Experimentally, Al0.75Ga0.25N (alloy, wurtzite, P63mc) has a band gap of 5.25 eV (film, 300 K, deep-UV photoluminescence). Al3GaN4 (P3m1, No. 156) (biaxially strained by -1% in the (0001) plane) was studied in GW (G0W0 from PBEsol), where its calculated minimum direct band gap equals 4.882 eV.
CdCl2-type nickel chloride (biaxially strained by -3% in the (0001) plane) was studied in DFT-LDA, where its magnetic moment per atom equals 0.67 μB/atom.
Within PET-OMAD-S (machine-learned potential), MoWTaAs3 (P3m1, No. 156) is found to have a lowest optical phonon frequency at Γ (imaginary shown as negative) of 104.8 cm⁻¹.
Within DFT (PBE), GaBP2 (P3m1) is found to have a hole effective mass m_h* harmonically averaged over directions of 0.325 m_0.
MgZnO2 (P-4m2) (+1.5% biaxial strain in the (001) plane) was studied in optB88-vdW, where its strain energy E_s equals 1.741 meV atom⁻¹ and its average in-plane stress (σ_xx + σ_yy)/2 (tensile > 0) equals 1.293 GPa.
Al2YLaO6 (I-42m, No. 121) (biaxially strained by -3.6% in the (001) plane) was studied in DFT (PBEsol), where its strain component in the direction normal to (001) equals 2.922 %.
Within DFT (PBE), Ni6GeSi (P4/mmm, No. 123) (+2% uniaxial strain parallel to [001]) is found to have an average transverse strain of -0.648 %.
FeRu (R-3m, No. 166) was studied in vdW-DF2 (remark: not the ground state; doubtful: it includes the strain energy of another functional's geometry), where its ΔE_f equals 0.24 eV/atom.
Within DFT (PBEsol), a sheet of Sn2SSe3 (on the lattice of W2SSe3) (remark: doubtful: a control may not isolate what it is meant to, or may not be quite as described) is found to have a work function φ of 5.72 eV.
Within RPBE, Bi4AlIn3 (P3m1, No. 156) (remark: doubtful) is found to have a C44 of 12.25 GPa, a VRH Poisson's ratio of 0.287, a polycrystalline longitudinal sound velocity of 2.793 km/s, a polycrystalline transverse sound velocity of 1.526 km/s and a Debye temperature (elastic) of 148.0 K.
As measured, GaSb (F-43m) has a highest zone-centre phonon of 226 cm⁻¹ (by Raman scattering, on a bulk sample). Within DFT (PBEsol), cubic gallium antimonide (biaxially strained by +1.5% in the (001) plane) (remark: without LO-TO splitting) is found to have a highest optical phonon frequency at Γ of 216 cm⁻¹.
Within PET-OMAD-S (machine-learned potential), TaV2HfN4 (P3m1, No. 156) is found to have a volume of 9.6 Å3/atom.